Mo<sub>2</sub>Cr<sub>2</sub>C<sub>3</sub> in C2/m, no. 12 / OFR2 / volume: 10.5 A^3/atom
lutetium oxyfluoride in R-3m, no. 166 / HSE06 hybrid DFT / volume: 12.5 A^3/atom
Au<sub>2</sub>GaSe<sub>3</sub> in Cc, no. 9 / DFT (PBEsol) / volume: 24.3 A^3/atom
FeCo5Pd in R3m, -1.6% uniaxial strain along [11-20] / PET-OMat-S (machine-learned potential) / volume: 11.7 A^3/atom
Al<sub>4</sub>Zr<sub>2</sub>C<sub>5</sub> in R-3m, no. 166 / MACE-MPA-0 (machine-learned potential) / volume: 12.2 A^3/atom [experiment: Al4Zr2C5 (R3m): volume = 11.86 Å³/atom (diffraction)]
TeP<sub>2</sub>O<sub>6</sub>F<sub>2</sub> in P-3, no. 147, (0001) biaxial strain, ε = +1% / HSE06+D3 / volume: 14.7 A^3/atom
CsLaIn<sub>2</sub>Cl<sub>6</sub> in R3, no. 146 / DFT (PBEsol) / volume: 36.3 A^3/atom
TiSi2-type titanium digermanide, ε_[100] = +3%, uniaxial / r2SCAN+rVV10 / volume: 16.0 A^3/atom [experiment: unstrained TiGe2 (Fddd): volume = 15.97 Å³/atom (diffraction)]
LaGeNbO<sub>6</sub> in P-31c, no. 163 / SevenNet-l3i5 (machine-learned potential) / volume: 13.6 A^3/atom
Ba<sub>3</sub>GeO<sub>5</sub> in P-43m, no. 215 / OFR2 / volume: 18.8 A^3/atom
chalcopyrite silver gallium sulfide in I-42d, no. 122, ε_[100] = +3%, uniaxial / SOGGA11 / volume: 22.8 A^3/atom [experiment: unstrained AgGaS2 (I-42d): volume = 21.30 Å³/atom (diffraction)]
GaScN<sub>2</sub> in P-3m1, no. 164 / r2SCAN+rVV10 / volume: 12.2 A^3/atom
TiCu<sub>3</sub>Al in Cmcm, no. 63 / r2SCAN meta-GGA / volume: 13.0 A^3/atom
V3Co2 in C2/c / HSE06 hybrid DFT / volume: 11.8 A^3/atom
calcium strontium orthosilicate in Cmcm, no. 63 / MACE-MPA-0 (machine-learned potential) / volume: 11.7 A^3/atom [experiment: SrCaSiO4 (Pna21): volume = 13.21 Å³/atom (diffraction)]
MgSn<sub>2</sub>Bi<sub>2</sub> in R-3m, no. 166 / DFT (PBEsol) / volume: 29.3 A^3/atom
Ag3AsS3Te in R3m / PET-MAD-S 1.6 (machine-learned potential) (remark: doubtful: it relaxed to a cell whose proportions differ from the given one's by over 8%) / volume: 32.5 A^3/atom
high cristobalite (silica), ε_[111] = +3%, uniaxial / DFT (PBEsol) / volume: 17.4 A^3/atom [experiment: unstrained SiO2 (Fd-3m): volume = 15.04 Å³/atom (diffraction)]
Cs<sub>2</sub>NaInF<sub>6</sub> double perovskite / r2SCAN meta-GGA / volume: 17.5 A^3/atom [experiment: volume = 17.65 Å³/atom (diffraction)]
TiTa<sub>2</sub>Al<sub>2</sub> in P4/mbm, no. 127 / DFT (PBEsol) / volume: 16.5 A^3/atom
Sn<sub>5</sub>C<sub>3</sub>Ge<sub>2</sub> in P3m1, no. 156 / DFT (PBEsol) / volume: 20.4 A^3/atom
Co<sub>4</sub>Cu in I4/m, no. 87 / r2SCAN meta-GGA / volume: 10.9 A^3/atom
BaCuSeF in P4/nmm, no. 129 / r2SCAN+D3(BJ) / volume: 20.3 A^3/atom
MgCoNi3O8 in R-3m, -3% biaxial strain in the (11-20) plane / PET-OMAD-S (machine-learned potential) / volume: 9.6 A^3/atom